Simulation summary

| Crystal | Symmetry | Functional | Result | experiment |
|---|---|---|---|---|
| Ca2Mn2Nd2O9 | P321, #150 | HSE06 (on a learned potential's structures, which DFT didn't relax again where its forces were small, with any size correction from that potential's own relaxations, and in HSE06's lattice) | HSE06-calculated migration energy E_m of Cu_i along the easiest route 2.22 eV | - |
| Ca3HfO9Si2 | P2_1/c, #14 | r2SCAN | cell volume per atom 13.0 Å³ per atom | volume 12.97 Å³/atom (diffraction) |
| Pd3S2Se6 | R-3, #148 | r2SCAN | magnetization M 0.00 μB/atom | - |
| F2LaO4Re | P2_1/c, #14 | r2SCAN+rVV10 | crystal density 6.48 g/cm^3; cohesive energy (E_coh) 6.11 eV per atom | - |